First-principles data

When 4H-SiC (P63mc) (at 3 GPa) is calculated with DFT-PBEsol, the cell length a is 3.065 angstrom, the unit cell dimension c is 10.03 angstrom, the mass per unit volume is 3.264 g/cc, the average nearest-neighbor distance is 1.876 angstrom, the smallest first-neighbour distance of carbon is 1.875 angstrom and the longest C–neighbour distance in the first coordination sphere is 1.886 angstrom. When SiC (4H, P63mc) at ambient pressure is measured, a = 3.07, c = 10.1 Å (300 K) and the density is 3.2 g/cm³. When hexagonal MnP₂O₇ (P6₃/m) (ferromagnetically ordered) is calculated with DFT-PBEsol, the cell length a is 4.811 angstrom, the unit cell dimension c is 12.29 angstrom, the mass per unit volume is 3.086 g/cc and the average nearest-neighbor distance is 1.567 angstrom. When trigonal WMoSe₂Te₂ (P3m1) ((0001) in-plane biaxial strain of +1.5%) is calculated with rVV10, the cell length a is 3.525 angstrom, the unit cell dimension c is 27.22 angstrom, the mass per unit volume is 7.856 g/cc, the average nearest-neighbor distance is 2.669 angstrom, the smallest first-neighbour distance of molybdenum is 2.610 angstrom and the longest Mo–neighbour distance in the first coordination sphere is 2.752 angstrom. When tetragonal TiTaNbCo₉ (P4mm) ((001) in-plane biaxial strain of +0.8%) is calculated with DFT-PBEsol, the cell length a is 3.596 angstrom, the unit cell dimension c is 10.59 angstrom, the mass per unit volume is 10.33 g/cc, the average nearest-neighbor distance is 2.509 angstrom, the smallest first-neighbour distance of niobium is 2.524 angstrom and the longest Nb–neighbour distance in the first coordination sphere is 2.543 angstrom. When orthorhombic WTiO₄ (Cmmm) is calculated with DFT-PBE, the cell length a is 6.676 angstrom, the b is 6.917 angstrom, the unit cell dimension c is 2.870 angstrom, the mass per unit volume is 7.411 g/cc, the average nearest-neighbor distance is 1.989 angstrom and the smallest first-neighbour distance of oxygen is 1.968 angstrom. We ran PBE+D3(BJ) on BiSbTe3 (Cm) and found that its cell length a is 15.37 angstrom, its b is 4.278 angstrom, its unit cell dimension c is 9.685 angstrom, its mass per unit volume is 7.462 g/cc, its average nearest-neighbor distance is 2.943 angstrom and its lattice angle β of the conventional cell is 94.12 deg. We ran DFT-PBE on cubic V₆SnSb (Pm-3) and found that its cell length a is 4.948 angstrom, its mass per unit volume is 7.487 g/cc, its average nearest-neighbor distance is 2.511 angstrom, its smallest first-neighbour distance of vanadium is 2.426 angstrom and its longest V–neighbour distance in the first coordination sphere is 3.030 angstrom. We ran DFT-PBEsol on Li2TaNbO6 (Amm2) (-1.5% biaxial strain in the (100) plane) and found that its cell length a is 5.673 angstrom, its b is 6.464 angstrom, its unit cell dimension c is 7.426 angstrom, its mass per unit volume is 4.680 g/cc, its average nearest-neighbor distance is 1.892 angstrom and its smallest first-neighbour distance of niobium is 1.770 angstrom. We ran DFT-PBE on monoclinic RuNiGeSi (Pm) and found that its cell length a is 5.677 angstrom, its b is 3.109 angstrom, its unit cell dimension c is 6.196 angstrom, its mass per unit volume is 7.910 g/cc, its average nearest-neighbor distance is 2.377 angstrom and its lattice angle β of the conventional cell is 90.12 deg. We ran DFT-PBE on orthorhombic Ga₂AlPAs₂ (Imm2) and found that its cell length a is 4.005 angstrom, its b is 12.02 angstrom, its unit cell dimension c is 5.662 angstrom, its mass per unit volume is 4.233 g/cc and its average nearest-neighbor distance is 2.424 angstrom. We ran DFT-PBEsol on defect chalcopyrite cadmium aluminum selenide (I-4) ((001) in-plane biaxial strain of +1.6%) and found that its cell length a is 5.835 angstrom, its unit cell dimension c is 10.53 angstrom, its mass per unit volume is 4.467 g/cc, its average nearest-neighbor distance is 2.442 angstrom, its smallest first-neighbour distance of selenium is 2.407 angstrom and its longest Se–neighbour distance in the first coordination sphere is 2.652 angstrom. Measurements on unstrained CdAl2Se4 (defect chalcopyrite, I-4) find a = 5.747, c = 10.68 Å (298 K). Measurements on unstrained CdAl2Se4 (tetragonal, chalcopyrite type, I-4) find a density of 4.54 g/cm³ (calculated from X-ray cell). We ran PBE+D3(BJ) on In2TeSe (R3m) (-1.5% biaxial strain in the (0001) plane) and found that its cell length a is 4.121 angstrom, its unit cell dimension c is 25.69 angstrom, its mass per unit volume is 5.751 g/cc, its average nearest-neighbor distance is 2.744 angstrom, its smallest first-neighbour distance of tellurium is 2.816 angstrom and its longest Te–neighbour distance in the first coordination sphere is 2.816 angstrom. When orthorhombic HfZrNb₂O₈ (Pmm2) is calculated with DFT-PBE, the cell length a is 3.577 angstrom, the b is 3.588 angstrom, the unit cell dimension c is 10.36 angstrom, the mass per unit volume is 7.285 g/cc, the average nearest-neighbor distance is 2.051 angstrom and the smallest first-neighbour distance of niobium is 2.037 angstrom. When monoclinic Ti₂NbVO₈ (Cm) ((001) in-plane biaxial strain of -2%) is calculated with DFT-PBEsol, the cell length a is 12.09 angstrom, the b is 3.702 angstrom, the unit cell dimension c is 6.666 angstrom, the mass per unit volume is 4.272 g/cc, the average nearest-neighbor distance is 1.846 angstrom and the smallest first-neighbour distance of titanium is 1.821 angstrom. We ran DFT-PBEsol on orthorhombic titanium monosilicide (Cmmm) (ε_[001] = +1.6%, uniaxial) and found that its cell length a is 3.592 angstrom, its b is 4.105 angstrom, its unit cell dimension c is 3.845 angstrom, its mass per unit volume is 4.449 g/cc, its average nearest-neighbor distance is 2.631 angstrom and its smallest first-neighbour distance of silicon is 2.631 angstrom. When unstrained TiSi (yeite, FeB type, Pnma) is measured, the density is 4.24 g/cm³ (single crystal, calculated from EBSD cell and empirical formula). We ran DFT-PBEsol on FeMn (Pm-3m) (at 10 GPa) and found that its cell length a is 2.740 angstrom, its mass per unit volume is 8.944 g/cc, its average nearest-neighbor distance is 2.373 angstrom and its ⟨d_NN⟩ (Fe site, 8-fold coordination) is 2.373 angstrom. When orthorhombic Ba₂BiNbO₆ (Amm2) is calculated with DFT-r2SCAN, the cell length a is 8.287 angstrom, the b is 6.340 angstrom, the unit cell dimension c is 6.442 angstrom, the mass per unit volume is 6.599 g/cc and the average nearest-neighbor distance is 2.146 angstrom. We ran DFT-PBEsol on orthorhombic Si₂GeO₆ (C222) ((001) in-plane biaxial strain of +0.8%) and found that its cell length a is 5.184 angstrom, its b is 9.119 angstrom, its unit cell dimension c is 5.613 angstrom, its mass per unit volume is 2.813 g/cc, its average nearest-neighbor distance is 1.632 angstrom and its smallest first-neighbour distance of germanium is 1.733 angstrom. We ran DFT-PBEsol on GaAl6N7 (R3m) and found that its cell length a is 3.108 angstrom, its unit cell dimension c is 53.28 angstrom, its mass per unit volume is 3.685 g/cc, its average nearest-neighbor distance is 1.897 angstrom, its smallest first-neighbour distance of gallium is 1.923 angstrom and its longest Ga–neighbour distance in the first coordination sphere is 1.954 angstrom. We ran PBE+U on tetragonal CdMn₂GeO₅ (P4/nmm) and found that its cell length a is 6.850 angstrom and its unit cell dimension c is 5.056 angstrom. When rhombohedral NaLiClBr (R3m) (ε_[0001] = -2.25%, uniaxial) is calculated with DFT-PBE, the cell length a is 3.975 angstrom, the unit cell dimension c is 19.12 angstrom, the mass per unit volume is 2.767 g/cc, the average nearest-neighbor distance is 2.736 angstrom, the smallest first-neighbour distance of sodium is 2.804 angstrom and the longest Na–neighbour distance in the first coordination sphere is 2.941 angstrom. When In6Se7 (P21/m) (at 1 GPa) is calculated with DFT-PBEsol, the cell length a is 9.346 angstrom, the b is 4.045 angstrom, the unit cell dimension c is 17.32 angstrom, the mass per unit volume is 6.410 g/cc, the average nearest-neighbor distance is 2.713 angstrom and the smallest first-neighbour distance of selenium is 2.651 angstrom. In the lab, In6Se7 (P21/m) shows a = 9.433 Å (on the paper's own axes). When trigonal Sc₂AlN₃ (P-3m1) (ε_[0001] = -1.6%, uniaxial) is calculated with DFT-PBEsol, the cell length a is 3.087 angstrom, the unit cell dimension c is 7.365 angstrom, the mass per unit volume is 4.341 g/cc, the average nearest-neighbor distance is 2.148 angstrom, the smallest first-neighbour distance of aluminum is 2.098 angstrom and the longest Al–neighbour distance in the first coordination sphere is 2.098 angstrom. We ran DFT-r2SCAN on orthorhombic Cd₂ZnSeTe₂ (Imm2) ((100) in-plane biaxial strain of +1%) and found that its cell length a is 4.372 angstrom, its b is 4.489 angstrom, its unit cell dimension c is 19.02 angstrom, its mass per unit volume is 5.556 g/cc, its average nearest-neighbor distance is 2.680 angstrom and its smallest first-neighbour distance of selenium is 2.538 angstrom.